| Formula | Symmetry | System | Functional | Remark | Result | experiment |
|---|---|---|---|---|---|---|
| Ba3O9Ti2Zr | No. 35 | -0.8% (100) biaxial strain | r²SCAN | - | longest distance from Zr to its first shell of neighbours 2.101 Å; strain normal to the (100) plane 0.460 % | - |
| delafossite CuAlO2 | R-3m | - | PBEsol | - | lattice constant a 2.851 Å; lattice constant c 16.93 Å; density 5.124 g/cm³; mean distance to the nearest neighbour 1.869 Å | a = 2.857, c = 16.939 Å (delafossite), density 5.104 g/cm³ (rhombohedral, X-ray) |
| BaLu2Zr | No. 187 | - | PET-OMat-S (machine-learned potential) | - | bulk modulus 34 GPa | - |
| W2MoGe3Si3 | I4mm | - | LDA | doubtful: it includes the strain energy of another functional's geometry | formation energy -0.27 eV per atom | - |
| Hf3O8V | No. 115 | at 6 GPa | LAK | - | net magnetic moment 0.08 μB per atom | - |
| PtS2Se2Sn | - | two-dimensional structure, uniaxial strain εyy = +0.5%, y in-plane and ⊥ shortest lattice vector | rev-vdW-DF2 | - | hole mass (harmonic mean over directions) 0.422 m_e; energy relative to the unstrained cell 0.217 meV/atom; uniaxial stress, positive in tension 0.352 N/m | - |
| tetragonal SrTiO3 | I4/mcm | - | HSE06 | - | calculated smallest direct gap 3.437 eV | band gap 3.26 eV (perovskite, single crystal, 3 K, optical absorption) |
| ZnAl2O4 spinel | Fd-3m | - | r²SCAN | - | formation energy -2.90 eV per atom | formation enthalpy -2067 kJ/mol (cubic) |